formula, symmetry, system, method, remark, result, measured
FeCSi, C2/m, (010)-layered antiferromagnetic order, r2SCAN, -, largest atomic spin magnetic moment 0.982 μB; E − EFM (reference started ferromagnetic) -26.62 meV per Fe atom, -
Rb2NbO3F, I4mm, -, BLYP, doubtful, conduction-band effective mass 0.45 m₀, -
HfSnS3Se, Cm, -2.4% uniaxial strain parallel to [010], r2SCAN, -, computed VBM–CBM gap 0.0 eV, -
vanadium manganese silicide (VMn2Si), P4/mmm, -1.5% biaxial strain parallel to (001), vdW-DF2, -, orbital part of the moment on the most strongly magnetic element 0.012 μB; strain energy 6.638 meV per atom; mean in-plane stress (negative in compression) -5.645 GPa, -
Sn2N2Se, P63/mmc, -, r2SCAN, doubtful: the cell is unstable against strain in DFT, elastic tensor component C11 115.9 GPa; elastic tensor component C12 189.8 GPa; elastic tensor component C13 79.64 GPa; elastic tensor component C33 194.2 GPa; elastic tensor component C44 -60.33 GPa, -
lanthanum palladium arsenide (La2PdAs2), P6_3/mmc, at p = 1.5 GPa, WC, -, electronic density of states near the Fermi level (within about 0.2 eV) 0.234 states/eV per atom, -
ZrWCrC, P-6m2, -, PBEsol, -, cell volume per atom 13 A^3/atom, -
SrSiOSe2, P2_12_12_1, -, r2SCAN, -, cell volume per atom 24 A^3/atom, -
copper vanadium oxide (Cu3VO4), P-3m1, using the Cu3PO4 cell parameters, HSE06+D3(BJ), -, computed smallest direct gap 2.167 eV, "Cu3VO4 (I-42m): optical gap 1.17 eV (roughly, at an unstated temperature, by diffuse reflectance, on a powder)"
Pb3STeSe, C2/m, "+2.4% biaxial strain parallel to (100), zero out-of-plane strain", PBEsol, -, strain energy 11.11 meV per atom; mean in-plane stress (negative in compression) 2.412 GPa, -
Ne, Fm-3m, -, r²SCAN+D3(BJ), -, computed VBM–CBM gap 13.2 eV, "Ne (Fm-3m): band gap 21.58 eV (at an unstated temperature, by optical transmission, on a film)"
WOBr2I2, P1, -, r²SCAN+rVV10, -, E_form -1.1 eV atom⁻¹, -
Pb6Cd4Se4TeS5, Pm, -3% uniaxial strain parallel to [100], LC-ωPBE, -, computed smallest direct gap 4.639 eV, -
Sr5Ag, P4/mmm, -, HSE06, without LO-TO splitting, top zone-centre optical mode 105 cm-1, -
intermetallic Ta2MnPt9, P4/mmm, -, HSE06, -, computed VBM–CBM gap 0.0 eV, -
BiAs7O12, P1, -, HSE06+D3(BJ), doubtful, direction-averaged hole mass mh (harmonic mean) 2.140 m₀, -